Formula & Symmetry & Case & Method & Remark & Result & experiment \\
\hline
Ag2TiS3 & Cmc21 & - & r2SCAN & - & lowest ω_opt(Γ) (< 0 if imaginary) 23.13 1/cm & - \\
tetragonal perovskite PbTiO3 & - & - & HSE06 & - & calculated E_gap 3.06 eV & - \\
Ni3In2Ge & P6/mmm & -2.4% biaxial strain in the (11-20) plane & r2SCAN & - & lowest ω_opt(Γ) (< 0 if imaginary) -53.85 1/cm & - \\
SrSnTe2 & R-3m & - & PBEsol & - & elastic constant C13 32.22 GPa; elastic constant C33 61.74 GPa; elastic constant C44 36.87 GPa; VRH Poisson's ratio 0.262; polycrystalline longitudinal sound velocity 3.540 km/s; isotropic aggregate VS 2.010 km/s & - \\
ScAl4Sb2P3 & P1 & - & r2SCAN & - & orientationally averaged effective hole mass (harmonic average) 0.625 m₀; modulus of rigidity (Hill average) 27.72 GPa; Young's modulus E in the Hill approximation 73.25 GPa; max. Γ phonon freq. (computed cell) 412.8 1/cm; formation energy referenced to the I-4 phases of ScAl4P5 and ScAl4Sb5 37.70 meV per atom; VRH Poisson's ratio 0.321 & - \\
Li2SbTe & Amm2 & - & PBEsol & without LO-TO splitting & highest Γ-point phonon frequency 415 1/cm & - \\
SrNb2O6 & P-31m & - & PET-OMat-S+D3(BJ) (machine-learned potential) & - & bulk modulus 96 GPa & - \\
Cd3SSe2 & P3m1 & - & M06-SX & - & calculated minimum vertical band gap 1.629 eV & - \\
HfTaIn4 & P4/mmm & +2% biaxial strain in the (001) plane, other dimensions held & r2SCAN & - & lowest ω_opt(Γ) (< 0 if imaginary) 61.78 1/cm & - \\
zincblende BeSe & - & - & AM05 & - & average volume per atom 17.0 Å³/atom & - \\
α-AgGaO2 & R-3m & +3% uniaxial strain along [1-100], other dimensions held & BEEF-vdW & - & calculated minimum vertical band gap 1.516 eV & unstrained AgGaO2 (Pna21): band gap 2.19 eV (powder) \\
PtHgF6 & R-3 & - & r2SCAN+rVV10 & doubtful & orientationally averaged effective hole mass (harmonic average) 2.918 m₀ & - \\